Simulation summary

- NbTcZr (I4mm, No. 107): DFT (r2SCAN) mass density 8.71 g cm⁻³, signed distance to the hull of all other phases (positive above) 9 meV/atom, density of states at the Fermi level 0.71 per eV per atom
- In2Te6Zn3 (C2, No. 5): r2SCAN+rVV10 mass density 5.71 g cm⁻³, signed distance to the hull of all other phases (positive above) 14 meV/atom, atomisation energy per atom 2.79 eV per atom
- AlPSZn (R3m, No. 160): strained cells' levels (r2SCAN, without spin-orbit coupling) deformation potential Ξ of the conduction band 2.2 eV
- CuPb2Zr6 (P-62m, No. 189): DFT (r2SCAN) formation energy per atom -0.27 eV per atom
- Ag2GeHgSeTe3 (Cm, No. 8), temperature: 300: Boltzmann equation in the hybrid HSE06 mode-averaged relative phonon linewidth ⟨Γ/ω⟩ (HSE06 + BTE, 300 K) 7.46 %, proportion of lattice thermal conductivity due to interband phonon tunnelling at 300 K (Boltzmann transport, HSE06) 19.93 %
- AlNa3P2 (Ibam, No. 72): ensemble Monte Carlo (on r2SCAN's valleys corrected by HSE06) (remark: with couplings borrowed from higher states) electron velocity roll-off from the peak field Ep to 2E_p 18 %, peak drift velocity vp of electrons 0.95 10⁷ cm/s, field required for 90% of maximum electron velocity 190 kV/cm, longitudinal electron mobility (∥ E, Monte Carlo) 59 cm²/(V s), ensemble-averaged electron energy at a field strength of 100 kV/cm 0.056 eV, average electron velocity over the first 50 nm at 100 kV/cm 0.52 10⁷ cm/s
- InSb2S3 (P-3m1): r2SCAN+rVV10 T_vis (daylight, 10 nm thick film) 29 %, localised surface plasmon Q factor (−ε1/ε2) for 1550 nm light 0.00, R(1550 nm) 34 %, reflectance contrast between polarisations at 1550 nm 2 points
- alpha-trimagnesium dibismuthide: DFT (r2SCAN) mass density 5.84 g cm⁻³, signed distance to the hull of all other phases (positive above) 7 meV/atom, atomisation energy per atom 2.26 eV per atom [experimental value: density 5.94 g/cm³ (hexagonal)]
- BiSSbTe2 (R3m, No. 160): DFT (r2SCAN) magnetization M 0.00 μ_B/atom
- Zr5In4Al (P4/m): DFT (r2SCAN) formation energy per atom -0.43 eV per atom
- MnO6Zr2 (C2/m, No. 12): r2SCAN+U largest local moment 2.74 μB, saturation magnetisation μ_0M_s 0.36 T, ferromagnetic stabilization energy relative to the lowest competing magnetic order 1 meV per magnetic atom
- γ-LiFeO2 (I41/amd): DFT (r2SCAN) mass density 4.43 g cm⁻³, signed distance to the hull of all other phases (positive above) 24 meV/atom, atomisation energy per atom 4.89 eV per atom [experimental value: LiFeO2 (cubic, Fm-3m): density 4.368 g/cm³ (single crystal)]
- Al3Co4Fe(310) slab (Im-3m, No. 229): DFT (r2SCAN) surface formation energy 2.59 J/m^2
- BiS3Sc (Pnma, No. 62), temperature: 600, bands: hse06, carriers: holes, doping: 19: AMSET without the carriers' screening of phonons (r2SCAN's bands fitted to HSE06's, with spin-orbit coupling) p-type carrier mobility at 600 K computed with AMSET 4 cm²/(V s), AMSET hole mobility along the second-best axis at 600 K 5 cm²/(V s), fraction of hole scattering due to polar phonons in the pure crystal at 600 K 98 %, polar optical phonon scattering rate of holes in the pure crystal at 600 K 320.1 per ps, hole mobility at p = 10¹⁹ cm⁻³ and 600 K (AMSET) 4 cm²/(V s), electrical conductivity σ computed with AMSET for 10¹⁹ cm⁻³ hole doping at 600 K 7 S/cm
- Ba6IrO2 (C2/c, No. 15): DFT (r2SCAN) calculated band-gap energy 0.00 eV
- LuPt (Pnma, No. 62): the bands' velocities (r2SCAN, with PBEsol's spin-orbit correction) Drude plasma frequency calculated with r2SCAN 3.80 eV
- Ga2Ru (Fddd, No. 70): DFT (r2SCAN) formation energy per atom -0.44 eV per atom [experimental value: formation enthalpy -123 kJ/mol (powder, high-temperature direct synthesis calorimetry)]
- AsIn3Se2 (I4/mmm, No. 139), spin-orbit: if heavy: linear response in r2SCAN electron-phonon coupling constant λ 0.58
- Ca2Mn3O8 (C2/m, No. 12): r2SCAN+U with the gap of HSE06, with independent particles k_film(365 nm) 0.00, real part of the film's complex refractive index at 365 nm 2.55
- Sr4Se3 (R-3m): DFT (r2SCAN) incompressibility 34 GPa
- A15 GeV3: r2SCAN, from the Fermi surface average plasma frequency 3.52 eV
- Ba3O4Sr (Pm-3m, No. 221): hybrid DFT (HSE06) calculated band-gap energy 3.46 eV
- GeNa2P2 (Ibam, No. 72): r2SCAN's bands fitted to HSE06's (with spin-orbit coupling) Eg used (HSE06+SOC) 1.44 eV
- AuF5Zn (P-1, No. 2): DFT (r2SCAN) formation energy per atom -1.79 eV per atom